DFT results

| Compound | Space group | Case | Functional | Remark | Result | lab value |
|---|---|---|---|---|---|---|
| orthorhombic SnHfS4 | Imma | gallium dopant on a tin site, on 1 of 4 sublattice sites | PBE | doubtful: it includes the strain energy of another functional's geometry | substitution energy E_sub 0.60 eV | - |
| Sn3GeSi2N8 | Pm | neutral Sn-on-Si antisite (site 2 of 2), 28-atom cell, from the pure elements | LAK | doubtful: it includes the strain energy of another functional's geometry | E_form 3.53 eV | - |
| MgHgSeTe | R3m | (11-20) surface, 4.4 Å film | PBEsol | - | computed band-gap energy 2.05 eV | - |
| rhombohedral ScSbSe2Te | R3m | - | LDA | - | computed band-gap energy 0.45 eV | - |
| rhombohedral GeBi2Te4 | R3m | neutral missing tellurium atom (next to 3 Bi and 3 Ge), 28-atom supercell | PBE0 | - | computed largest energy gap near the Fermi level 1.000 eV; computed energy of the lowest unoccupied state relative to the highest occupied state 1.000 eV | undoped GeBi2Te4 (R-3m): band gap 0.2 eV |
| rhombohedral AlGa3P2As2 | R3m | - | HSE06+D3(BJ) | - | computed band-gap energy 2.05 eV | - |
| trigonal ordered Cd0.5Zn0.5Te | P3m1 | lithium dopant on a cadmium site, 11.1% Li doping, -0.5% biaxial strain in the (0001) plane | PBE | - | a-axis length 4.474 Å; c 7.474 Å; average distance from the dopant site to its 4 nearest neighbors 2.710 Å; volume change per atom -0.380 % | - |
| trigonal Zn2CdO3 | P3m1 | neutral missing cadmium atom, 24-atom supercell | LDA | doubtful: the moment doesn't fit the electron count, so bands are partly filled on this k-mesh | total spin moment per cell 1.333 Bohr magnetons; highest spin magnetic moment among all atomic sites 0.325 Bohr magnetons | - |